Simulation summary

HSE06 hybrid DFT run on tetragonal MgNa2SiSe4 (I-42m), lattice parameters set to Na2CdSiSe4 values finished: computed band gap = 2.96 eV
optB88-vdW run on Ta3CN2 (Amm2) finished: density of states within about 0.2 eV of the Fermi level = 0.224 states/eV per atom
rVV10 run on tetragonal WAu2S4 (I-42m) finished: volume = 24.2 Å³ per atom
HSE06+D3 run on rhombohedral F (R-3m), at 6 GPa finished: lowest optical phonon at the zone centre (negative if imaginary) = 23.26 cm⁻¹
DFT (PBEsol) run on tetragonal GaAl4NAs4 (I-4) finished: lowest optical phonon at the zone centre (negative if imaginary) = 105.2 cm⁻¹
DFT (PBEsol) run on Ca2LaFeO6 (Fm-3m) (remark: not the ground state) finished: formation energy = -2.29 eV per atom
DFT (PBEsol) run on orthorhombic Ti2N2O (Cmc2_1) finished: volume = 16.2 Å³ per atom
HSE06 hybrid DFT run on rhombohedral AlScBi2O6 (R3) finished: formation energy = -2.23 eV per atom
DFT (PBEsol) run on tetragonal Sn4PbSeTe4 (I4mm), +2% (100) biaxial strain finished: lowest optical phonon at the zone centre (negative if imaginary) = -68.24 cm⁻¹
PET-OMAD-S (machine-learned potential) run on cubic Cu2LiSi (Fm-3m), at 15 GPa (remark: without LO-TO splitting) finished: highest zone-center phonon frequency = 511 cm⁻¹
MACE-MPA-0 (machine-learned potential) run on tetragonal AlZn2LiO4 (I-42m) finished: volume = 11.5 Å³ per atom
HSE06+D3 run on Mg2Ga2S3Te2 (P-3m1), on the lattice of Mg2Al2S3Te2 finished: computed band gap = 2.11 eV
HSE06 hybrid DFT run on trigonal PtKO6I (P312) finished: computed smallest direct gap = 3.896 eV
r2SCAN meta-GGA run on Pb2Cd2S3Te (Pm) finished: lattice constant a = 7.358 Å, lattice constant b = 4.298 Å, lattice constant c = 7.677 Å, density = 5.907 g/cm³, mean distance to the nearest neighbour = 2.625 Å, β of the conventional cell = 91.90 °
WC run on 3R-InAgO2, uniaxial strain ε = -2% along [11-20] finished: computed smallest direct gap = 0.960 eV [experimental value: unstrained InAgO2 (3-layer polytype, R-3m): smallest direct gap 3.0 eV (powder, diffuse reflectance)]
OFR2 run on ZrClBr2 (Ama2) finished: density of states within about 0.4 eV of the Fermi level = 0.671 states/eV per atom